We ran PET-OMAD-S (machine-learned potential) on BeZnSeTe in R3m and found that its elastic modulus C44 is 28.28 GPa, its Poisson's ratio (Voigt–Reuss–Hill average) is 0.267, its polycrystalline longitudinal sound velocity is 4.435 km s⁻¹, its transverse acoustic velocity vT in polycrystalline form is 2.500 km s⁻¹ and its Debye temperature from elastic constants is 294.6 K. When RhCuAl in F-43m, no. 216 (cell parameters taken from AgCuAl) is calculated with DFT-PBE, the electronic density of states near the Fermi level (within about 0.2 eV) is 0.529 states/eV per atom and the average Fermi velocity is 5.171 10⁵ m/s. We ran PET-MAD-S 1.6 (machine-learned potential) on anatase TiO2 in I41/amd, no. 141 ((110)-plane biaxial strain: +1.5%) and found that its E_strained − E_unstrained is 3.242 meV per atom and its avg. in-plane stress (+ = tension) is 3.095 GPa. We ran DFT-PBEsol on AlNi in P-3m1, no. 164 and found that its E_form is -0.17 eV/atom. Experimentally, AlNi (Pm-3m) has a formation enthalpy of -118.5 kJ/mol (298 K). We ran DFT (r2SCAN) on NbMoSiC in P-6m2, no. 187 and found that its electronic density of states near the Fermi level (within about 0.2 eV) is 0.392 states/eV per atom, its shear modulus (VRH average) is 114.4 GPa, its E_Hill is 294.7 GPa, its elastic modulus C11 is 331.4 GPa, its elastic modulus C12 is 159.8 GPa and its elastic modulus C13 is 192.9 GPa. When B2 GaRu in Pm-3m is calculated with optB88-vdW, the electronic density of states near the Fermi level (within about 0.2 eV) is 0.980 states/eV per atom and the average Fermi velocity is 4.424 10⁵ m/s. We ran DFT-PBEsol on NaLaO2 in R-3m, no. 166 and found that its atomic volume is 15.9 Å³ per atom. We ran DFT-PBEsol on InN in F-43m and found that its atomic volume is 15.5 Å³ per atom. Experiment gives InN (P63mc) a volume of 15.39 Å³/atom (diffraction). We ran WC on ZnSe in Fm-3m (remark: doubtful: it includes the strain energy of another functional's geometry) and found that its total energy per atom referenced to the wurtzite (B4) structure is 250.7 meV per atom. We ran DFT-PBEsol on cubic SrF2 and found that its atomic volume is 16.0 Å³ per atom. Experimentally, it has a volume of 16.26 Å³/atom (diffraction). When MgCdSe2 in P3m1, no. 156 is calculated with WC, the calculated lowest direct band-gap energy E_dir is 1.262 eV. When GaIn2 in Fm-3m is calculated with DFT (r2SCAN) (remark: doubtful), the average Fermi velocity is 11.79 10⁵ m/s.